r²SCAN+rVV10 gives 6R-tantalum disulphide (R3m) (remark: the magnetic order is undecided) a largest local moment of 0.06 μ_B, a magnetic polarization J of 0.00 T and an abs((N_↑ − N_↓)/(N_↑ + N_↓)) at E_F of 0.00 %. r²SCAN predicts that Mn4AsTe3 (P-43m) has a largest local moment of 4.18 μ_B, a magnetic polarization J of 0.00 T, an abs((N_↑ − N_↓)/(N_↑ + N_↓)) at E_F of 0.00 % and an E(lowest non-FM order) − E(FM) of -30 meV per magnetic atom. r²SCAN gives hexagonal Fe3Sn a largest local moment of 2.78 μ_B, a magnetic polarization J of 1.64 T, an abs((N_↑ − N_↓)/(N_↑ + N_↓)) at E_F of 32 % and an E(lowest non-FM order) − E(FM) of 49 meV per magnetic atom. As measured, it has an ordered moment of 2.2 μB (for Fe, saturation magnetisation) and a saturation magnetisation of 1.48 T (300 K). r²SCAN predicts that tetragonal Cs6O (I4/mmm) (remark: the magnetic order is undecided) has a largest local moment of 0.02 μ_B, a magnetic polarization J of 0.01 T and an abs((N_↑ − N_↓)/(N_↑ + N_↓)) at E_F of 29 %. r²SCAN+U predicts that monoclinic SrYTi2O6 (Pc) has a largest local moment of 0.61 μ_B, a magnetic polarization J of 0.10 T and an E(lowest non-FM order) − E(FM) of 2 meV per magnetic atom. HSE06 gives WMo2O6 (P-31m) a largest local moment of 1.21 μ_B and a magnetic polarization J of 0.00 T. r²SCAN gives FePd4 (I4/m) a largest local moment of 3.56 μ_B, a magnetic polarization J of 0.74 T, an abs((N_↑ − N_↓)/(N_↑ + N_↓)) at E_F of 75 % and an E(lowest non-FM order) − E(FM) of 15 meV per magnetic atom. r²SCAN+rVV10 predicts that cubic Ba3Mo4O12 (Im-3m) has a largest local moment of 0.79 μ_B, a magnetic polarization J of 0.00 T, an abs((N_↑ − N_↓)/(N_↑ + N_↓)) at E_F of 32 % and an E(lowest non-FM order) − E(FM) of 23 meV per magnetic atom. r²SCAN gives hexagonal Ti5In3 (P63/mcm) a largest local moment of 0.79 μ_B, a magnetic polarization J of 0.02 T, an abs((N_↑ − N_↓)/(N_↑ + N_↓)) at E_F of 9 % and an E(lowest non-FM order) − E(FM) of -6 meV per magnetic atom. SCAN gives LiRuO2 (Fd-3m) a largest local moment of 0.70 μ_B, a magnetic polarization J of 0.32 T, an abs((N_↑ − N_↓)/(N_↑ + N_↓)) at E_F of 100 % and an E(lowest non-FM order) − E(FM) of 30 meV per magnetic atom. r²SCAN predicts that tetragonal Mn2Al (I4/mmm) has a largest local moment of 3.13 μ_B, a magnetic polarization J of 0.00 T, an abs((N_↑ − N_↓)/(N_↑ + N_↓)) at E_F of 0.00 % and an E(lowest non-FM order) − E(FM) of -41 meV per magnetic atom. r²SCAN predicts that tetragonal TiTa4Al3 (I4/mcm) has a largest local moment of 0.36 μ_B, a magnetic polarization J of 0.00 T, an abs((N_↑ − N_↓)/(N_↑ + N_↓)) at E_F of 0.00 % and an E(lowest non-FM order) − E(FM) of -16.4 meV per magnetic atom. r²SCAN predicts that cubic K2IrTaO6 (Fm-3m) has a largest local moment of 0.80 μ_B, a magnetic polarization J of 0.19 T, an abs((N_↑ − N_↓)/(N_↑ + N_↓)) at E_F of 93 % and an E(lowest non-FM order) − E(FM) of 22 meV per magnetic atom. r²SCAN+rVV10 gives orthorhombic K3SnBi2 (Cmcm) a largest local moment of 0.20 μ_B, a magnetic polarization J of 0.00 T, an abs((N_↑ − N_↓)/(N_↑ + N_↓)) at E_F of 0.00 % and an E(lowest non-FM order) − E(FM) of -15 meV per magnetic atom. r²SCAN predicts that hexagonal Re2Mn3Si (P63/mmc) has a largest local moment of 2.40 μ_B, a magnetic polarization J of 0.00 T, an abs((N_↑ − N_↓)/(N_↑ + N_↓)) at E_F of 0.00 % and an E(lowest non-FM order) − E(FM) of -35 meV per magnetic atom. r²SCAN predicts that Co2Ni (I4/mmm) has a largest local moment of 1.98 μ_B, a magnetic polarization J of 1.62 T, an abs((N_↑ − N_↓)/(N_↑ + N_↓)) at E_F of 64 % and an E(lowest non-FM order) − E(FM) of 64 meV per magnetic atom. r²SCAN gives tetragonal Fe2Ge3 (P-4c2) a largest local moment of 1.87 μ_B, a magnetic polarization J of 0.00 T and an E(lowest non-FM order) − E(FM) of -257.6 meV per magnetic atom. r²SCAN gives trigonal Ni2V2TeSeBr4 (P3m1) a largest local moment of 2.55 μ_B, a magnetic polarization J of 0.00 T, an abs((N_↑ − N_↓)/(N_↑ + N_↓)) at E_F of 0.00 % and an E(lowest non-FM order) − E(FM) of -26 meV per magnetic atom. r²SCAN+U predicts that monoclinic NaFe4B2N2F10 (P21) has a largest local moment of 3.98 μ_B, a magnetic polarization J of 0.00 T and an E(lowest non-FM order) − E(FM) of -25 meV per magnetic atom. r²SCAN gives Pa2ReC2 (I4/mmm) a largest local moment of 0.19 μ_B, a magnetic polarization J of 0.09 T and an abs((N_↑ − N_↓)/(N_↑ + N_↓)) at E_F of 11 %. r²SCAN+U predicts that Mn3Au4O8 (P41212) has a largest local moment of 2.86 μ_B, a magnetic polarization J of 0.55 T and an E(lowest non-FM order) − E(FM) of 10 meV per magnetic atom. r²SCAN+rVV10 gives triclinic W3O5(PO4)2 (P-1) (remark: the magnetic order is undecided) a largest local moment of 0.27 μ_B, a magnetic polarization J of 0.06 T, an abs((N_↑ − N_↓)/(N_↑ + N_↓)) at E_F of 40 % and an E(lowest non-FM order) − E(FM) of 1 meV per magnetic atom. PBEsol gives MnBe (Pm-3m) a largest local moment of 2.25 μ_B, a magnetic polarization J of 1.44 T, an abs((N_↑ − N_↓)/(N_↑ + N_↓)) at E_F of 47 % and an E(lowest non-FM order) − E(FM) of 99 meV per magnetic atom. r²SCAN gives Sr2Ga (Pnma) a largest local moment of 0.11 μ_B, a magnetic polarization J of 0.00 T, an abs((N_↑ − N_↓)/(N_↑ + N_↓)) at E_F of 0.00 % and an E(lowest non-FM order) − E(FM) of -10 meV per magnetic atom. r²SCAN gives CrB-type manganese monoboride a largest local moment of 2.16 μ_B, a magnetic polarization J of 1.46 T, an abs((N_↑ − N_↓)/(N_↑ + N_↓)) at E_F of 8 % and an E(lowest non-FM order) − E(FM) of 5 meV per magnetic atom. In experiments on MnB (Cmcm), the saturation moment per atom is 0.77 μB (10 K, vibrating-sample magnetometry). r²SCAN+rVV10 predicts that orthorhombic RuO2 (ruthenia) (Pbcn) has a largest local moment of 0.77 μ_B, a magnetic polarization J of 0.00 T, an abs((N_↑ − N_↓)/(N_↑ + N_↓)) at E_F of 0.00 % and an E(lowest non-FM order) − E(FM) of -61 meV per magnetic atom. r²SCAN gives Li2Rh3As (R-3m) (remark: the magnetic order is undecided) a largest local moment of 0.21 μ_B, a magnetic polarization J of 0.08 T, an abs((N_↑ − N_↓)/(N_↑ + N_↓)) at E_F of 18 % and an E(lowest non-FM order) − E(FM) of 0.0 meV per magnetic atom. r²SCAN+U predicts that PdF2-type nickelous fluoride (Pa-3) has a largest local moment of 1.76 μ_B, a magnetic polarization J of 0.00 T and an E(lowest non-FM order) − E(FM) of -11 meV per magnetic atom. As measured, NiF2 (rutile, P42/mnm) has an ordered moment of 2 μB (for Ni). r²SCAN+rVV10 predicts that Ti2VO6 (P42/mnm) has a largest local moment of 0.77 μ_B, a magnetic polarization J of 0.00 T and an E(lowest non-FM order) − E(FM) of -3 meV per magnetic atom. r²SCAN gives cubic WCo6Ga (Fm-3m) a largest local moment of 1.48 μ_B, a magnetic polarization J of 0.00 T, an abs((N_↑ − N_↓)/(N_↑ + N_↓)) at E_F of 0.00 % and an E(lowest non-FM order) − E(FM) of -19 meV per magnetic atom. r²SCAN predicts that tetragonal Ti2SiO5 (I41/amd) has a largest local moment of 0.49 μ_B, a magnetic polarization J of 0.00 T and an E(lowest non-FM order) − E(FM) of -10 meV per magnetic atom. r²SCAN+U gives triclinic Bi8Fe5Cr3O24 (P1) a largest local moment of 3.92 μ_B, a magnetic polarization J of 0.05 T and an E(lowest non-FM order) − E(FM) of -86 meV per magnetic atom.